Computed values

## orthorhombic ZnIn<sub>2</sub>O<sub>4</sub> (space group Imma)
DFT (PBEsol) results
volume: 13 Å³/atom

## rhombohedral ordered In<sub>0.5</sub>Ga<sub>0.5</sub>S<sub>0.75</sub>Se<sub>0.25</sub> (space group R3m), under biaxial strain of +2% in the (0001) plane
optB88-vdW results
volume: 26 Å³/atom

## orthorhombic Au<sub>6</sub>LiAg (space group Cmmm)
HSE12 results
volume: 17 Å³/atom

## hexagonal TaB<sub>2</sub>
WC results
volume: 9 Å³/atom
lab value: volume 8.90 Å³/atom (diffraction)

## orthorhombic SnC (space group Imm2)
PET-MAD-S 1.6 (machine-learned potential) results
volume: 16 Å³/atom

## tetragonal Ag<sub>2</sub>ZnSiSe<sub>4</sub> (space group I-4)
DFT (LDA) results
volume: 23 Å³/atom

## trigonal ScHf<sub>3</sub>O<sub>2</sub>S<sub>2</sub> (space group P3m1)
BEEF-vdW results
volume: 14 Å³/atom

## Ga2In2TeS3Se2 (space group P1)
MACE-MPA-0 (machine-learned potential) results
volume: 29 Å³/atom

## monoclinic RbCdClBr<sub>2</sub> (space group P2<sub>1</sub>/m), under biaxial strain of -1.5% in the (001) plane
PET-OMAD-S (machine-learned potential) results
volume: 31 Å³/atom

## NaGaIn2I6 (space group R-3)
mBEEF results
volume: 41 Å³/atom

## trigonal AlSiCN (space group P3m1)
hybrid DFT (HSE06) results
volume: 10 Å³/atom

## monoclinic Mg<sub>2</sub>CdI<sub>6</sub> (space group C2/m)
HSE06+D3 results
volume: 36 Å³/atom

## RbLiCu2Br4 (space group I222)
DFT (PBEsol) results
volume: 28 Å³/atom

## PbWF6 (space group R-3)
DFT (r2SCAN) results
volume: 17 Å³/atom

## trigonal TaTi<sub>2</sub>Si<sub>3</sub>C<sub>6</sub> (space group P3m1)
MS2 results
volume: 12 Å³/atom

## monoclinic LiN<sub>3</sub> (space group C2/m)
DFT (LDA) results
volume: 10 Å³/atom

## ZrRh2Li (space group P4/mmm)
DFT (PBEsol) results
volume: 15 Å³/atom

## alpha-As2Te3 (space group C2/m), -1% biaxial strain in the (001) plane
PET-MAD-S 1.6+D3(BJ) (machine-learned potential) results
volume: 29 Å³/atom
lab value: unstrained As2Te3 (C2/m): volume 28.35 Å³/atom (300 K, diffraction)

## hexagonal CaCuP (space group P6<sub>3</sub>/mmc)
HISS results
volume: 18 Å³/atom

## HfSi (space group P63/mmc)
DFT (r2SCAN) results
volume: 24 Å³/atom
lab value: HfSi (Pnma): volume 16.97 Å³/atom (diffraction)

## tetragonal Ag<sub>9</sub>Cu (space group P4/mmm)
DFT (r2SCAN) results
volume: 17 Å³/atom

## Mo3Rh (space group Pm-3n)
TM results
volume: 15 Å³/atom

## orthorhombic ZrPb (space group Cmcm)
DFT (PBEsol) results
volume: 24 Å³/atom

## tetragonal Bi<sub>2</sub>OS<sub>2</sub> (space group P4/nmm), under biaxial strain of +1.5% in the (110) plane
rVV10 results
volume: 23 Å³/atom